Calculated properties

Be2SSe (space group P-4m2) was studied in r2SCAN, where its lattice constant a equals 3.547 Å, its c-axis lattice parameter equals 5.013 Å, its ρ<sub>calc</sub> equals 3.397 g cm⁻³, its mean nearest-neighbor separation equals 2.153 Å and its average nearest-neighbor distance around Be (CN = 4) equals 2.172 Å.
tetragonal AlIn<sub>2</sub>Zr<sub>3</sub> (space group P4/mmm) was studied in r2SCAN, where its lattice constant a equals 3.113 Å, its c-axis lattice parameter equals 13.03 Å, its ρ<sub>calc</sub> equals 6.974 g cm⁻³ and its mean nearest-neighbor separation equals 3.041 Å.
rhombohedral Sb<sub>2</sub>S<sub>2</sub>Se (space group R-3m) (biaxial ε<sub>∥</sub> = -0.75%, (0001) plane) was studied in HSE06+D3, where its lattice constant a equals 3.878 Å, its c-axis lattice parameter equals 28.94 Å, its ρ<sub>calc</sub> equals 5.109 g cm⁻³, its mean nearest-neighbor separation equals 2.705 Å, its minimum distance from Se to its nearest neighbors equals 2.950 Å and its maximum distance from Se to its first-shell neighbors equals 2.950 Å.
Within PBEsol, CuHg2InSe4 (space group Cm) is found to have a lattice constant a of 15.61 Å, a unit-cell parameter b of 4.199 Å, a c-axis lattice parameter of 7.245 Å, a ρ<sub>calc</sub> of 7.068 g cm⁻³, a mean nearest-neighbor separation of 2.507 Å and a conventional unit cell angle β of 117.6 degrees.
Within HSE06, barium monoferrite (Fe<sub>2</sub>BaS<sub>4</sub>) (space group I4/m) is found to have a lattice constant a of 7.809 Å, a c-axis lattice parameter of 5.543 Å, a ρ<sub>calc</sub> of 3.706 g cm⁻³ and a mean nearest-neighbor separation of 2.394 Å. In experiments on it, a = 7.678, c = 5.292 Å (β).
Within r2SCAN+rVV10, GeBi2S4 (space group R-3m) (at 1.5 GPa) is found to have a lattice constant a of 3.932 Å, a c-axis lattice parameter of 36.80 Å, a ρ<sub>calc</sub> of 6.257 g cm⁻³, a mean nearest-neighbor separation of 2.706 Å and a d<sub>avg</sub> (S site to first-shell neighbours) of 2.790 Å.
Within r2SCAN, rhombohedral Al<sub>2</sub>Ga<sub>5</sub>P<sub>3</sub>Sb<sub>4</sub> (space group R3m) is found to have a lattice constant a of 4.142 Å, a c-axis lattice parameter of 71.07 Å, a ρ<sub>calc</sub> of 4.636 g cm⁻³, a mean nearest-neighbor separation of 2.480 Å, a minimum distance from Al to its nearest neighbors of 2.367 Å and a maximum distance from Al to its first-shell neighbors of 2.597 Å.
Within r2SCAN, tetragonal Zn<sub>4</sub>CsP<sub>3</sub> (space group P4/mmm) (+2.4% [001] uniaxial strain) is found to have a lattice constant a of 4.043 Å, a c-axis lattice parameter of 10.68 Å, a ρ<sub>calc</sub> of 4.638 g cm⁻³, a mean nearest-neighbor separation of 2.589 Å, a minimum distance from Zn to its nearest neighbors of 2.394 Å and a maximum distance from Zn to its first-shell neighbors of 2.573 Å. Measurements on unstrained Zn4CsP3 (P4/mmm) find a = 4.085, c = 10.333 Å (200 K, diffraction).
Within r2SCAN, monoclinic AgYS<sub>2</sub> (space group P2/m) is found to have a lattice constant a of 6.670 Å, a unit-cell parameter b of 4.029 Å, a c-axis lattice parameter of 6.958 Å, a ρ<sub>calc</sub> of 4.635 g cm⁻³, a mean nearest-neighbor separation of 2.571 Å and a conventional unit cell angle β of 91.57 degrees.
Within HSE06, trigonal AgAlSe<sub>2</sub> (silver aluminum diselenide) (space group P3m1) (+1.5% [1-100] uniaxial strain) is found to have a lattice constant a of 3.757 Å, a c-axis lattice parameter of 7.125 Å, a ρ<sub>calc</sub> of 5.639 g cm⁻³, a mean nearest-neighbor separation of 2.544 Å, a minimum distance from Se to its nearest neighbors of 2.514 Å and a maximum distance from Se to its first-shell neighbors of 2.827 Å. In experiments on unstrained AgAlSe2 (chalcopyrite, I-42d), the density is 5.07 g/cm³ (X-ray).
rhombohedral AlSc<sub>2</sub>YN<sub>4</sub> (space group R3m) was studied in PBEsol, where its lattice constant a equals 3.174 Å, its c-axis lattice parameter equals 30.84 Å, its ρ<sub>calc</sub> equals 4.848 g cm⁻³ and its mean nearest-neighbor separation equals 2.214 Å.
Within r2SCAN, tetragonal Ga<sub>3</sub>NP<sub>2</sub> (space group I-4m2) (-2% [001] uniaxial strain) is found to have a lattice constant a of 3.674 Å, a c-axis lattice parameter of 14.95 Å, a ρ<sub>calc</sub> of 4.690 g cm⁻³, a mean nearest-neighbor separation of 2.188 Å, a minimum distance from N to its nearest neighbors of 2.073 Å and a maximum distance from N to its first-shell neighbors of 2.073 Å.
Within r2SCAN, Sc2NS (space group R3m) is found to have a lattice constant a of 3.343 Å, a c-axis lattice parameter of 17.89 Å, a ρ<sub>calc</sub> of 3.913 g cm⁻³ and a mean nearest-neighbor separation of 2.351 Å.
trigonal SnGe<sub>12</sub>Si<sub>3</sub> (space group P3m1) was studied in r2SCAN, where its lattice constant a equals 4.008 Å, its c-axis lattice parameter equals 26.38 Å, its ρ<sub>calc</sub> equals 4.862 g cm⁻³ and its mean nearest-neighbor separation equals 2.440 Å.
Ti3TaN (space group Pm-3m) was studied in r2SCAN, where its lattice constant a equals 4.163 Å, its ρ<sub>calc</sub> equals 7.794 g cm⁻³ and its mean nearest-neighbor separation equals 2.254 Å.
monoclinic Ca<sub>2</sub>N<sub>2</sub>F (space group C2/c) (biaxial ε<sub>∥</sub> = -2%, (001) plane) was studied in r2SCAN, where its lattice constant a equals 12.23 Å, its unit-cell parameter b equals 3.987 Å, its c-axis lattice parameter equals 6.184 Å, its ρ<sub>calc</sub> equals 2.943 g cm⁻³, its mean nearest-neighbor separation equals 1.891 Å and its minimum distance from N to its nearest neighbors equals 1.324 Å.
Within r2SCAN, cubic As<sub>4</sub>SiS<sub>8</sub> (space group F-43m) (under 1 GPa pressure) is found to have a lattice constant a of 10.42 Å, a ρ<sub>calc</sub> of 3.430 g cm⁻³, a mean nearest-neighbor separation of 2.306 Å, a minimum distance from S to its nearest neighbors of 2.128 Å, a maximum distance from S to its first-shell neighbors of 2.417 Å and a relative volume change of -2.099 %.
rhombohedral ZnSiN<sub>2</sub> (zinc silicon nitride) (space group R3m) (under 20 GPa pressure) was studied in r2SCAN+D3(BJ), where its lattice constant a equals 2.956 Å, its c-axis lattice parameter equals 15.11 Å, its ρ<sub>calc</sub> equals 5.294 g cm⁻³, its mean nearest-neighbor separation equals 1.733 Å, its minimum distance from N to its nearest neighbors equals 1.614 Å and its maximum distance from N to its first-shell neighbors equals 1.995 Å.
Within HSE06, monoclinic Li<sub>3</sub>Cs<sub>2</sub>At<sub>5</sub> (space group C2/m) (biaxial ε<sub>∥</sub> = +1.2%, (100) plane) is found to have a lattice constant a of 17.10 Å, a unit-cell parameter b of 4.922 Å, a c-axis lattice parameter of 11.46 Å, a ρ<sub>calc</sub> of 5.093 g cm⁻³, a mean nearest-neighbor separation of 3.095 Å and a minimum distance from At to its nearest neighbors of 2.807 Å.
V5Ni (space group P2/m) was studied in r2SCAN, where its lattice constant a equals 2.998 Å, its unit-cell parameter b equals 4.184 Å, its c-axis lattice parameter equals 6.259 Å, its ρ<sub>calc</sub> equals 6.827 g cm⁻³, its mean nearest-neighbor separation equals 2.505 Å and its average nearest-neighbor distance around Ni (CN = 8) equals 2.540 Å.
Within r2SCAN, rhombohedral FeV<sub>3</sub>Nb<sub>2</sub> (space group R-3m) is found to have a lattice constant a of 5.022 Å, a c-axis lattice parameter of 11.92 Å, a ρ<sub>calc</sub> of 7.549 g cm⁻³, a mean nearest-neighbor separation of 2.594 Å, a minimum distance from Fe to its nearest neighbors of 2.459 Å and a maximum distance from Fe to its first-shell neighbors of 2.459 Å.
BaTaNbO6 (space group Cm) (+0.75% uniaxial strain along [001]) was studied in r2SCAN, where its lattice constant a equals 9.920 Å, its unit-cell parameter b equals 3.902 Å, its c-axis lattice parameter equals 7.920 Å, its ρ<sub>calc</sub> equals 5.938 g cm⁻³, its mean nearest-neighbor separation equals 1.962 Å and its minimum distance from Ba to its nearest neighbors equals 2.652 Å.
trigonal CoMg<sub>2</sub>O<sub>3</sub> (space group P-3m1) was studied in HSE06, where its lattice constant a equals 2.985 Å, its c-axis lattice parameter equals 7.295 Å, its ρ<sub>calc</sub> equals 4.588 g cm⁻³, its mean nearest-neighbor separation equals 2.100 Å and its average nearest-neighbor distance around Co (CN = 6) equals 2.130 Å.
monoclinic InAuTe<sub>4</sub> (space group C2/m) (biaxial ε<sub>∥</sub> = -1.5%, (001) plane) was studied in PBEsol, where its lattice constant a equals 12.70 Å, its unit-cell parameter b equals 4.157 Å, its c-axis lattice parameter equals 7.271 Å, its ρ<sub>calc</sub> equals 8.416 g cm⁻³, its mean nearest-neighbor separation equals 2.804 Å and its minimum distance from In to its nearest neighbors equals 2.905 Å.